Computed values

1. rock salt hafnium mononitride in No. 225: r²SCAN volume per atom 11.6 Å3/atom [experimental value: volume 11.53 Å³/atom (diffraction)]
2. TaS4 in P4/mcc: vdW-DF-C09 volume per atom 18.2 Å3/atom
3. MgZn2Te3 in No. 44, ε_biax = +2% in the (001) plane: PET-OMAD-S (machine-learned potential) volume per atom 30.2 Å3/atom
4. zinc blende gallium(III) phosphide in No. 216: PBEsol+D3 volume per atom 20.2 Å3/atom [experimental value: volume 20.24 Å³/atom (diffraction)]
5. TiNbSi4 in No. 22, uniaxial strain ε = +1.6% along [100]: SevenNet-l3i5 (machine-learned potential) volume per atom 14.6 Å3/atom
6. HfNbN2 in No. 12: PBEsol volume per atom 11.2 Å3/atom
7. tellurium-I, at p = 6 GPa: r2SCAN+D3(BJ) volume per atom 29.0 Å3/atom [experimental value: Te (P3121) at ambient pressure: volume 33.94 Å³/atom (diffraction)]
8. Sr2HfSnO6 in No. 83: PBEsol volume per atom 13.4 Å3/atom
9. CuAl2O2S2 in Imma: PBEsol volume per atom 12.9 Å3/atom
10. GaAl2N3 in No. 164, ε_biax = +1.2% in the (10-10) plane: PET-OMAD-S (machine-learned potential) volume per atom 8.8 Å3/atom
11. 15R-SiC in R3m: PBEsol volume per atom 10.3 Å3/atom [experimental value: SiC (P3m1): volume 10.33 Å³/atom (diffraction)]
12. Pb5SnSe6 in No. 10, ε_biax = +0.8% in the (010) plane: r²SCAN volume per atom 29.5 Å3/atom